Computed values

At the the study of doping limits (r2SCAN+rVV10, against HSE06's band edges) level, K2HgSnSe4 [I-42m, no. 121] shows an n-type doping limit below the conduction band minimum of 0.35 eV.
According to r2SCAN, Cu2ZnIn2S5 (401) [C222_1, no. 20] has a γ_surf of 0.55 J/m2.
At the r2SCAN level, an interstitial Be atom in WC-type niobium nitride shows an Eb of one added Be atom of -2.28 eV, a lattice volume expansion due to a single beryllium interstitial of 6.2 Å³ and a M_tot(host cell + one Be atom) − M_tot(host cell) of 0.00 μB.
According to r2SCAN+rVV10, gamma-Sr2GeSe4 has an equilibrium crystal shape (ECS) flatness of 1.06 and an average surface energy of the equilibrium crystal shape of 0.52 J/m2.
According to r2SCAN+U, PbFe2(AsO4)2(OH)2 [Cc, no. 9] has a magnetization M of 0.00 μB per atom.
At the the study of adsorption in HSE06+D4 (starting from r2SCAN's structures) level, Ge3P4 (100) [P-43m, no. 215] (remark: at this coverage) shows an adsorption energy ΔE_C calculated with HSE06+D4 of 4.68 eV.
According to r2SCAN0, Mg31CrO32 [P4/mmm, no. 123] has a computed Eg of 4.25 eV.
At the a hybrid's calculation of manganese's light (HSE06 ΔSCF on r2SCAN+U's structure, scaled to measurement) level, CaAs2O6 [P-31m] shows a luminescence energy of divalent manganese of 2.463 eV.
At the r2SCAN level, Zr3TiGe4O12 [Pm, no. 6] shows an average volume per atom of 13.8 Å³ per atom.
At the r2SCAN level, yttrium hexacyanocobaltate [P6_3/mmc, no. 194] shows a calculated density of 1.63 g/cm^3, a ΔE vs. competing phases of 235 meV/atom and a cohesive energy per atom of 6.08 eV per atom.
According to r2SCAN, CaLaIr4Ga4 [P4/mmm] has an enthalpy of formation of -0.73 eV per atom.
According to r2SCAN+rVV10, CePtCuGe2 [P4/nmm, no. 129] has an average volume per atom of 18.2 Å³ per atom.
According to r2SCAN, B2 ScAg [Pm-3m, no. 221] (spin-restricted) has an enthalpy of formation of -0.27 eV per atom. In the lab, ScAg (Pm-3m) shows a formation enthalpy of -52.5 kJ/mol.
According to r2SCAN, zinc-blende GaSb [F-43m] has a calculated density of 5.51 g/cm^3, a ΔE vs. competing phases of -232 meV/atom and a cohesive energy per atom of 2.92 eV per atom. Experimentally, it has a density of 5.619 g/cm³ (sphalerite) and a cohesive energy of 2.99 eV per atom (zincblende).
At the an optimally tuned hybrid (PBE-based) level, Li4OBr2 [I4/mmm, no. 139] shows a tuned amount of Fock exchange in the short range of 33.0 % and a spread of the WF selected for tuning of 1.00 Å².
At the r2SCANh level, Zn8GaAl15O32 [R-3m] shows a magnetization M of 0.00 μB per atom.
At the r2SCAN level, Li2PtIn [F-43m, no. 216] shows a G of 25 GPa and a Young's modulus E of 67 GPa.
According to r2SCAN+rVV10, Ca2NiGe2 [C2/m, no. 12] has an elongation of the Wulff shape of 1.22, an equilibrium crystal shape (ECS) flatness of 1.18, a Wulff area ratio A_{hkl}/A_total for the dominant form of 30 %, an average surface energy of the equilibrium crystal shape of 0.978 J/m2, a formation energy ΔEf for a 5 nm crystallite of -0.483 eV per atom and a Wulff crystal sphericity of 0.91.
According to r2SCAN+U+rVV10, VTcOF5·4H2O [P2_1, no. 4] has an enthalpy of formation of -1.73 eV per atom.
According to r2SCAN, Y6CoTe2 (011) [Amm2, no. 38] has a work function φ of 2.96 eV.
According to r2SCAN+rVV10, HfSe2Br2 [C2/m, no. 12] has a bulk modulus of 25 GPa.
At the the study of doping limits (r2SCAN, against HSE06's band edges) level, KGe2N3 [Cmc21] shows an n-type doping limit below the conduction band minimum of 0.15 eV, a lowest Fermi level attainable by p-type doping, referenced to the VBM of 0.72 eV and a larger of the doping-limit offsets EC − E_lim(n) and E_lim(p) − EV of 0.72 eV.
At the r2SCAN level, the (010) surface of BaAu5Sn2 [Immm] (slab: large) shows a ΔE_ads(COOH) at the r²SCAN level of -0.76 eV, a ΔE_ads(HCOO) at the r²SCAN level of -1.41 eV and an adsorption energy of COOH relative to that of HCOO at the r²SCAN level of 0.65 eV.
At the r2SCANh level, BiGeTe3 [P-31m, no. 162] shows a computed Eg of 1.14 eV.